Simulation summary

* Zn4SeTe3 (P3m1, No. 156): DFT (r2SCAN) cell volume per atom 27.1 Å3/atom
* RbSr2O6At (R-3, No. 148): hybrid DFT (HSE06) cell volume per atom 17.7 Å3/atom
* TaAu (P4/nmm, No. 129), superlattice period 2 + 2: DFT-PBEsol cell volume per atom 17.2 Å3/atom
* B2 CoFe: DFT (LDA) cell volume per atom 10.6 Å3/atom [experimental value: volume = 11.66 Å³/atom (diffraction)]
* OsPdBi (F-43m, No. 216): DFT-PBEsol cell volume per atom 19.9 Å3/atom
* bromine trifluoride (Cmc21, No. 36): PBEsol+D3 cell volume per atom 14.9 Å3/atom [experimental value: volume = 16.07 Å³/atom (diffraction)]
* MgWF6 (Fm-3m, No. 225): MS-PBEl cell volume per atom 15.7 Å3/atom
* Sr4P3N (Cm): r2SCAN+SOC cell volume per atom 31.3 Å3/atom
* MgZrPd2 (I4/mmm, No. 139): BEEF-vdW cell volume per atom 17.9 Å3/atom
* strontium metasilicate (Pm-3m, No. 221), P = 10 GPa: rigid-ion Morse (force field) cell volume per atom 10.0 Å3/atom [experimental value: SrSiO3 (C2/c) at ambient pressure: volume = 14.87 Å³/atom (293 K, diffraction)]
* Ga2Al5N7 (R3m, No. 160): DFT (r2SCAN) cell volume per atom 10.7 Å3/atom
* Sc4SiSe3 (I4/mmm), -1% uniaxial strain along [100]: DFT-PBEsol cell volume per atom 19.5 Å3/atom
* Mg2CoPtCu4 (I4/mmm, No. 139): hybrid DFT (HSE06) (remark: not the ground state) cell volume per atom 13.8 Å3/atom
* Hf2TaSe4Te2 (P3m1), -0.5% uniaxial strain along [1-100]: r2SCAN+D3(BJ)-ATM cell volume per atom 26.0 Å3/atom
* Cd2Mg2S3Se (Pmm2), at 2 GPa: optPBE-vdW cell volume per atom 24.6 Å3/atom
* SnPtS3Se (P3m1, No. 156): r2SCAN+D3(BJ) cell volume per atom 21.6 Å3/atom
* ZnIn2Te2Se2 (C2, No. 5): DFT (r2SCAN) cell volume per atom 31.0 Å3/atom
* CdHgS2 (I-42d, No. 122): DFT-PBEsol cell volume per atom 25.2 Å3/atom
* Zr2V3Ir (R-3m): HSEsol cell volume per atom 16.0 Å3/atom
* gallium selenide (C2/m, No. 12): DFT (LDA) cell volume per atom 23.6 Å3/atom [experimental value: GaSe (P63/mmc): volume = 24.13 Å³/atom (diffraction)]
* Co2P2SeS (P21): PBEsol+U cell volume per atom 13.5 Å3/atom
* alpha-ditungsten carbide (P-3m1, No. 164): DFT-PBEsol cell volume per atom 12.3 Å3/atom
* TiTaZn4 (P4/mmm, No. 123): HSEsol+SOC cell volume per atom 14.8 Å3/atom
* Hf4TiS6Se4 (P3m1), -1% uniaxial strain along [1-100]: rVV10 cell volume per atom 23.2 Å3/atom
* TiCoSi (P4/nmm, No. 129): DFT-PBEsol cell volume per atom 13.0 Å3/atom
* SnSi3O8 (Cmmm): PET-MAD-S 1.6 (machine-learned potential) cell volume per atom 8.8 Å3/atom
* SrRu2As2 (I4/mmm, No. 139): hybrid DFT (HSE06) cell volume per atom 19.5 Å3/atom
* fluorite-type cobalt disilicide (Fm-3m, No. 225), under uniaxial strain of -1% in the [111] direction: hybrid DFT (HSE06) cell volume per atom 12.3 Å3/atom [experimental value: unstrained CoSi2 (Fm-3m): volume = 12.87 Å³/atom (diffraction)]
* HfZrB2 (P4/mmm, No. 123): DFT (LDA) cell volume per atom 13.7 Å3/atom
* LaPbS2Cl (P21/m): DFT (r2SCAN) cell volume per atom 34.3 Å3/atom
* chalcopyrite zinc silicon phosphide (I-42d, No. 122), under uniaxial strain of +0.8% in the [100] direction: DFT (r2SCAN) cell volume per atom 18.9 Å3/atom
* Li2SrSnTe2Se2 (Fmm2): r2SCAN-L cell volume per atom 28.9 Å3/atom